First-principles data

HSE06 predicts that rock-salt PbSe (110) (film 13.2 angstroms in thickness) has a calculated band gap Eg of 1.50 eV. In the lab, bulk PbSe (cubic, Fm-3m) shows a band gap of 0.27 eV (300 K).

PBEsol gives a two-dimensional crystal of InVSe₄ in P2/m (layer count 1) a calculated band gap Eg of 0.00 eV.

PBEsol gives body-centered cubic W (110) (film 11.2 angstroms in thickness) a calculated band gap Eg of 0.00 eV. Experiment gives bulk W (Im-3m) a band gap of 0 eV (a metal, no gap).

PBEsol gives MgTaNbO₆ (100) in P-42₁m (film 7.1 angstroms in thickness) a calculated band gap Eg of 2.80 eV.

LDA predicts that Fe₃CoB₂ (110) in Fmm2 (film 3.6 angstroms in thickness) has a calculated band gap Eg of 0.00 eV.

HSE06@PBE gives the (11-20) surface of CaPbS2 in R-3m (6.1 Å film) a calculated band gap Eg of 0.98 eV.

HSEsol gives the (010) surface of YIn2N3 in Immm (9.7 Å film) a calculated band gap Eg of 1.18 eV.

HSE06 gives PbTe (110) in Fm-3m (film 4.5 angstroms in thickness) a calculated band gap Eg of 1.54 eV. Experimentally, bulk PbTe (cubic, Fm-3m) has a band gap of 0.31 eV (298 K).